Calculated properties

AM05 run on Cu3Au-type HfIr3, +0.75% shear deformation between [001] and [110] finished: average DOS within approximately ±0.2 eV of the Fermi level = 0.679 states/eV per atom, average Fermi velocity = 5.101 10⁵ m/s, strain energy per atom = 0.621 meV per atom, shear stress component = 1.765 GPa
WC run on ScPdGa (P-6m2) finished: average DOS within approximately ±0.2 eV of the Fermi level = 0.578 states/eV per atom, average Fermi velocity = 4.460 10⁵ m/s
PET-MAD-S 1.6 (machine-learned potential) run on V4Rh4ZnIn3 intermetallic (I4mm) (remark: doubtful: the cell and its end members may not have kept one structure) finished: energy of mixing ΔE_mix (reference states: VRhZn and VRhIn, both in space group P4/nmm) = 2.831 meV per atom
WC run on L12 TaRh3 finished: average DOS within approximately ±0.2 eV of the Fermi level = 0.529 states/eV per atom, average Fermi velocity = 5.307 10⁵ m/s
DFT-PBEsol run on LaY2InN (P4/mmm) finished: volume = 23.2 Å³ per atom
DD-r²SCANH run on Ca6GeO8 (Fm-3m) finished: calculated bandgap = 5.51 eV
DFT-PBEsol run on NiPtAu2 intermetallic (P2/m) finished: volume = 15.0 Å³ per atom
MACE-MPA-0 (machine-learned potential) run on magnesium mercury zinc oxide Mg2HgZn2O5 (R3m) finished: volume = 13.3 Å³ per atom
BEEF-vdW run on lead magnesium zinc selenide PbMg2ZnSe4 (Pm) finished: enthalpy of formation = -0.87 eV atom⁻¹
DD-RSH-CAM run on Ba4SSe3 (P4/mmm), constrained to the Sr4SSe3 lattice finished: calculated bandgap = 2.98 eV
DFT-PBEsol run on CsKAsF6 (P3m1) (remark: doubtful) finished: unit cell dimension c = 5.333 Å
DFT-PBEsol run on LuHfPd2 intermetallic (Pm) finished: volume = 19.0 Å³ per atom
bond-order (force field) run on cadmium telluride CdTe, (110) plane strained biaxially by +1% finished: volume = 34.5 Å³ per atom [measured: unstrained CdTe (F-43m): volume 34.01 Å³/atom (diffraction)]
DFT-PBEsol run on In2AlGaP2Sb2 (Cm), (010) biaxial strain, ε∥ = -2.4%, ε⊥ = 0 finished: minimum optical phonon frequency ω_min at the Γ point (imaginary modes negative) = 32.67 cm^-1
DFT-r2SCAN run on scandium titanium tin nitride ScTiSnN (P63mc) finished: enthalpy of formation = -1.28 eV atom⁻¹
DSH run on CaBiO2I (I4mm) finished: lowest photon energy hν with α ≥ 10 μm⁻¹ = 4.019 eV, reflectance at 589 nm = 14.69 %, 589 nm refractive index = 2.243, k at 589 nm = 0.000, 193 nm refractive index = 2.702, k at 193 nm = 1.541